First-principles data

Within r²SCAN, BaSrRhPdB2N2 in P-4m2 is found to have a volume of 15.3 Å³ per atom.

When GaN (P63mc) is measured, the volume is 11.52 Å³/atom (diffraction). Within HSE06, GaN in No. 223 is found to have a volume of 13.9 Å³ per atom.

As measured, Ba3S5Ti (I4/mcm) has a volume of 27.40 Å³/atom (diffraction). Ba$_3$S$_5$Ti in No. 140 was studied in r²SCAN, where its volume equals 27.9 Å³ per atom.

Within r²SCAN, O$_4$WY in No. 13 is found to have a volume of 12.2 Å³ per atom.

Within r2SCAN+rVV10, O$_7$Se$_2$Tl$_2$ in No. 15 is found to have a volume of 17.1 Å³ per atom.

CuO$_2$Y in No. 11 was studied in r2SCANh, where its volume equals 15.4 Å³ per atom.

As measured, MgH2 (P42/mnm) has a volume of 10.27 Å³/atom (diffraction). MgH2 in P-3m1 was studied in r²SCAN, where its volume equals 12.0 Å³ per atom.

Within r²SCAN, Nd$_{11}$S$_8$Se$_8$ in No. 81 is found to have a volume of 25.1 Å³ per atom.

Mn$_5$N$_2$Ru in No. 65 was studied in r²SCAN, where its volume equals 11.9 Å³ per atom.

Within r²SCAN, Hf$_2$N$_3$Rb in No. 164 is found to have a volume of 14.4 Å³ per atom.

Within r²SCAN, CoO$_3$Sc in No. 62 is found to have a volume of 9.2 Å³ per atom.

As$_2$CsLiMn in No. 119 was studied in r²SCAN, where its volume equals 26.4 Å³ per atom.